We ran LDA on WSbBr in P-6m2 and found that its calculated band-gap energy is 0.00 eV.

When LuYAl2O6 in P4/mmm (under an applied pressure of 1.5 GPa) is calculated with LAK, the calculated band-gap energy is 3.59 eV.

We ran PBE on In4Ga4P5As3 in Cm (Cm-ordered, unlike-pair fraction 58%) and found that its energy relative to the Cm ordering with 50% unlike pairs is -0.964 meV per atom.

When Zn2BTaAs4 in I-4 is calculated with PBEsol, the ΔHf is 0.11 eV atom⁻¹.

When WCoSi2 in P4/mmm is calculated with r2SCAN (remark: doubtful), the mean Fermi speed is 3.926 10⁵ m/s.

When MgZnO2 in P-1 is calculated with MACE-MPA-0 (machine-learned potential), the ΔHf is -2.14 eV atom⁻¹.

When SiGe in P2_1 is calculated with r2SCAN, the bulk modulus B0 is 74 GPa.

When SrHgBr3 in R3c is calculated with vdW-DF-C09, the lowest zone-centre optic mode frequency (negative when imaginary) is -104.1 1/cm.

When Ga2Al2N3P in Cm is calculated with MACE-MPA-0 (machine-learned potential) (remark: without LO-TO splitting), the ω_max(Γ) is 616 1/cm.

We ran PBEsol on CaHfAl5Sb5 in Cm (-0.5% isotropic strain within the (010) plane) and found that its average volume per atom is 22.6 Å^3/atom.

When GeSi2O6 in C2 (+2% isotropic strain within the (001) plane) is calculated with rigid-ion Morse (force field), the energy difference ΔE with respect to the unstrained lattice is 2.453 meV per atom and the direction-averaged in-plane stress σip (positive for tension) is 1.382 GPa.

We ran PBEsol on MgHgZnSe3 in P3m1 (fixed MgHgZnS3 cell) and found that its mean nearest-neighbour (NN) spacing is 2.585 Å and its average nearest-neighbor distance at the 6-coordinate Se site is 2.620 Å.

We ran PBEsol on InBN2 in R3m (under an applied pressure of 1 GPa) and found that its calculated band-gap energy is 0.86 eV.

When TiNbC2 in R-3m is calculated with PBEsol, the average volume per atom is 10.5 Å^3/atom.

We ran PBE0@PBE on Na2TaNbO6 in P4/mmm and found that its calculated minimum direct energy gap is 4.503 eV.

When CuInS2 in R3m is calculated with PBE, the ΔHf is -0.42 eV atom⁻¹. Measurements on CuInS2 (I-42d) find a formation enthalpy of -222 kJ/mol (give or take 0.034, from 902 to 1,110 K, by Knudsen-cell mass spectrometry).